Formula; Space group; System; Method; Result; observed
monoclinic Li3Tl2I5; C2/m; -; r2SCAN+rVV10; "m*h,b 0.61 m_e; mh* at 15° from [101] 0.68 m_e; mh* at 6° from [10−1] 0.98 m_e"; -
Rb2Pd3HfS6; Fmmm; -; HSE06; "calculated Eg (direct) 2.30 eV; calculated E_gap with SO coupling 2.19 eV; calculated min. direct gap (incl. SOC) 2.30 eV"; -
orthorhombic Y3Ag2Ga3; Cmcm; -; r2SCAN; product of resistivity and electron mean free path along the least favourable axis 42.4 ×10⁻¹⁶ Ω m²; -
hexagonal Ca2LaNi6Zn9; P6/mmm; -; r2SCAN; "EFG Vzz (Ca) -0.90 ×10²¹ V/m²; ηQ(Ca) 0.00; magnitude of e²qQ/h at the Ca site 0.889 MHz; highest Ca NQR frequency 0.191 MHz; EFG Vzz (La) 2.07 ×10²¹ V/m²; ηQ(La) 0.00"; -
tetragonal In14SnBi; P4/mmm; -; r2SCAN; "bandwidth of hyperbolic dispersion 0.00 eV; average imaginary part of the interband relative permittivity (800–2500 nm) 70"; -
trigonal BaMn(SO4)2; P321; -; r2SCAN+U; "calculated hydrostatic deformation potential of the lowest direct gap (dE/d ln V) -1.60 eV; volume dependence of the magnetic moment, ∂ln m/∂ln V 0.00; bulk modulus under hydrostatic loading 28.2 GPa"; -
C3H5N5; P21/c; -; r2SCAN+rVV10; "electron mass parallel to the b-axis 3.4 m_e; electron effective mass along a 4.6 m_e"; -
K2Na2P4O12·2H2O; P-1; -; r2SCAN shifted to the HSE06 gap; "index of refraction at 35° to the a-axis for a wavelength of 589 nm 1.50; index of refraction at 589 nm along a principal axis tilted 30° from b 1.51; RI at 589 nm (12° from the c axis) 1.52"; -
hexagonal CaNi2Al; P63/mmc; -; r2SCAN; E_form -0.36 eV atom⁻¹; -
NaPbCuS2; P2/c; -; r2SCAN + SOC; r²SCAN bandgap including SOC 1.09 eV; -
hexagonal Sc3Zr; P63/mmc; -; r2SCAN; DOS(EF) 1.17 per eV per atom; -
tetragonal RhPt9Ga2; P4/mmm; -; r2SCAN; DOS(EF) 0.98 per eV per atom; -
trigonal PdAu2Sb6; P-31m; -; r2SCAN+rVV10; K0 83 GPa; -
orthorhombic CaYPd2Al4; Amm2; -; r2SCAN; "stiffness matrix element C11 129 GPa; stiffness matrix element C12 79.4 GPa; stiffness matrix element C13 37.0 GPa; stiffness matrix element C22 164 GPa; stiffness matrix element C23 62.2 GPa; stiffness matrix element C33 95.7 GPa"; -
langasite-type Ba3Fe3TaSi2O14; -; -; r2SCAN+U; volume magnetization μ0M 0.17 T; -
monoclinic IrAuIn3; P2; -; r2SCAN; "⟨q_Bader⟩(Ir) -1.18 e; ⟨q_Bader⟩(Au) -0.73 e; ⟨q_Bader⟩(In) 0.64 e"; -
orthorhombic Y2Cu2Zn; Immm; -; r2SCAN; "EFG Vzz (Zn) 3.83 ×10²¹ V/m²; ηQ(Zn) 0.01; magnitude of e²qQ/h at the Zn site 11.3 MHz; highest Zn NQR frequency 3.39 MHz"; -
rhombohedral Y8Ge3AsTe4; R-3m; -; r2SCAN+rVV10; "stiffness matrix element C11 130 GPa; stiffness matrix element C12 33.9 GPa; stiffness matrix element C13 44.8 GPa; stiffness matrix element C33 114 GPa; stiffness matrix element C44 57.1 GPa; stiffness matrix element C14 -17.5 GPa"; -
orthorhombic C5H8Cu2N4; Pna21; -; r2SCAN+rVV10; "N–H nearest-neighbor distance 1.03 angstrom; C–H nearest-neighbor distance 1.09 angstrom; C–N nearest-neighbor distance 1.17 angstrom; Cu–C nearest-neighbor distance 1.88 angstrom; Cu–N nearest-neighbor distance 1.91 angstrom"; -
Fe2O3; Pna21; -; r2SCAN+U; K0 185 GPa; Fe2O3 (epsilon, orthorhombic, Pna21): bulk modulus = 173 GPa (nanostructure, synchrotron powder XRD in diamond anvil cell)
cubic Y3Rh4Ge13; Pm-3n; -; r2SCAN; "EFG Vzz (Y) 6.01 ×10²¹ V/m²; ηQ(Y) 0.00; EFG Vzz (Rh) 2.44 ×10²¹ V/m²; ηQ(Rh) 0.00"; -
BaCu2SnSe4; Ama2; -; r2SCAN+rVV10; "⟨q_Bader⟩(Ba) 1.47 e; ⟨q_Bader⟩(Cu) 0.38 e; ⟨q_Bader⟩(Sn) 1.22 e; ⟨q_Bader⟩(Se) -0.86 e"; -
Mg4IrPd2; R-3m; -; r2SCAN; "Ir 5d projected DOS at the Fermi level (states/eV per Ir atom) 0.47; Pd 4d projected DOS at the Fermi level (states/eV per Pd atom) 0.093"; -
rhombohedral RaIrF6; R-3m; -; r2SCAN; "Ir–F nearest-neighbor distance 1.95 angstrom; Ra–F nearest-neighbor distance 2.87 angstrom"; -
tetragonal V3Mn2Ru; P4/mmm; -; r2SCAN; "Mn magnetic moment 2.79 μB; Ru magnetic moment 0.52 μB"; -
triclinic Li3Ni3MnO8; P-1; -; r2SCAN+U; "convex hull distance ΔE_hull 28 meV atom⁻¹; D_calc 4.68 g/cm3"; -
hexagonal KPt6AgB2; P6/mmm; -; r2SCAN; mean atomic volume 15.1 A^3/atom; -
tetragonal BaSr2LaPt; P4/mmm; -; r2SCAN; product of resistivity and electron mean free path along the least favourable axis 39.7 ×10⁻¹⁶ Ω m²; -
orthorhombic CaNiUS3; Cmcm; -; r2SCAN; "electron effective mass along [001] 2.8 m_e; electron effective mass along a 4.7 m_e; electron mass parallel to the b-axis 24 m_e"; -
orthorhombic La2PdN; Cmcm; -; r2SCAN; "unscreened Drude plasma energy 3.59 eV; smallest eigenvalue of the unscreened plasma frequency tensor 1.77 eV; lowest plasmon energy 10.89 eV; −Re(ε)/Im(ε) at a wavelength of 633 nm 0.03; solar absorptance of an opaque sample 51 %; visible light transmittance of a 10 nm film 44 %"; -
tetragonal Mg3Rh4Sn; P4/mmm; Sn-119 Mossbauer data; r2SCAN; "isomeric shift of Sn referred to CaSnO3 or SnO2 1.28 mm/s; ΔEQ(Sn) -0.11 mm/s; EFG Vzz (Sn) 1.34 ×10²¹ V/m²; ηQ(Sn) 0.00"; -
monoclinic K3Sr2USe6; C2/m; -; r2SCAN+rVV10 shifted to the HSE06 gap; "calculated E_onset − Eg 0.30 eV; optical absorption edge at 10 μm⁻¹ (direct transitions only) 2.86 eV; coefficient of direct absorption for 589 nm light 0.00 per μm; theoretical maximum power conversion efficiency of a 0.5 μm thick solar cell from direct absorption 9.6 %"; -